Calculated properties

compound  space group  system  theory  remark  result  measured
wurtzite SiGe  P63mc  -  PET-OMat-S (machine-learned potential)  -  energy relative to the P3m1 structure 7.77 meV/atom  -
Tl<sub>3</sub>SbS<sub>3</sub>  R3m  -  r2SCAN  -  calculated smallest direct gap 1.467 eV  -
Au<sub>2</sub>CuSn<sub>3</sub>  R-3c  under an applied pressure of 3 GPa  PBEsol  -  lattice constant a 7.353 Å; lattice constant c 15.84 Å; density 10.93 g/cm³; mean distance to the nearest neighbour 2.661 Å; shortest distance from Cu to its first shell of neighbours 2.580 Å; longest distance from Cu to its first shell of neighbours 2.770 Å  -
InGaAl4As6  C222  +2.4% biaxial strain in the (001) plane  PBEsol  -  mean electron mass 0.07 m_e  -
MnCo  P4/mmm  -  PBEsol  -  lattice constant a 2.413 Å; lattice constant c 3.469 Å; density 9.364 g/cm³; mean distance to the nearest neighbour 2.413 Å; shortest distance from Co to its first shell of neighbours 2.413 Å; longest distance from Co to its first shell of neighbours 2.433 Å  -
Pd3Nb2Se8  Pbam  -1.2% biaxial strain in the (010) plane  PBE  -  hole mass (harmonic mean over directions) 4.231 m_e; energy relative to the unstrained cell 1.412 meV/atom; mean in-plane stress, positive in tension -0.827 GPa  -
NbMo<sub>3</sub>  R-3m  -  MACE-MPA-0 (machine-learned potential)  -  elastic constant C44 133.0 GPa; Poisson's ratio (Hill average) 0.343; longitudinal speed of sound in a polycrystal 6.597 km/s; transverse speed of sound in a polycrystal 3.225 km/s; elastic Debye temperature 425.5 K  -
Ge4SSe2Te  Pm  +3.6% uniaxial strain along [100], other dimensions held  rSCAN  doubtful: the k-points may have missed a band edge, or a crossing of bands  calculated band gap 0.96 eV  -
SiGeO4  P-421m  -  r2SCAN  -  volume 8.5 Å³/atom  -
rock-salt MgS  Fm-3m  -1% uniaxial strain along [001]  PBEsol  -  volume 17.3 Å³/atom  unstrained MgS (Fm-3m): volume = 17.61 Å³/atom (diffraction)
MgZnO2  Cm  -  PBE  -  volume 12.4 Å³/atom  -
LaZn<sub>2</sub>  P6/mmm  +1.5% shear, axes [1-100] and [0001]  PET-OMat-S (machine-learned potential)  without LO-TO splitting  top optical phonon 160 cm-1  -